| crystal | space group | case | method | volume [Å³ per atom] | experimental value |
|---|---|---|---|---|---|
| WTiSSe3 | C2/m | pressure: 2 GPa | r2SCAN+D3(BJ) | 19.8 | - |
| Ge5Si7C4 | Pm | at 10 GPa | DFT-PBEsol | 14.3 | - |
| HfSnPtTe6 | P3m1 | pressure: 1.5 GPa | r2SCAN+D3(BJ) | 28.2 | - |
| Rb4HfSe4 | I-42m | (001) in-plane biaxial strain of +1.5% | DFT-PBEsol | 48.9 | - |
| BaZnPb2 | I4/mmm | under uniaxial strain of +0.5% in the [110] direction | SOGGA11 | 30.6 | - |
| Ga6N2P3As | P3m1 | - | DFT-PBEsol | 17.4 | - |
| C10H8Br2Fe | P21 | - | rVV10 | 11.3 | volume = 11.53 Å³/atom (100 K, diffraction) |
| W5Ta | P4/mmm | (001) in-plane biaxial strain of +1% | DFT-PBEsol | 16.2 | - |
| Co2SeS | P-3m1 | - | MACE-MPA-0 (machine-learned potential) | 13.8 | - |
| Y2Ag5Si2 | P4/mmm | - | rev-vdW-DF2 | 19.2 | - |
| YAlCl6 | C2 | (001) in-plane biaxial strain of +2% | rev-vdW-DF2 | 26.5 | - |
| La2Zn5Sn3 | P-4m2 | - | DFT (r2SCAN) | 22.8 | - |
| GaAl5P5N | P3m1 | - | PET-OMat-S (machine-learned potential) | 19.1 | - |
| Nb4Co4SiGe3 | P-43m | - | DFT-PBEsol | 14.8 | - |
| SrAuAl2Ge | I4mm | pressure: 0.5 GPa | DFT (r2SCAN) | 20.7 | - |
| MgAl2Se2S2 | P-4 | - | DFT (r2SCAN) | 23.7 | - |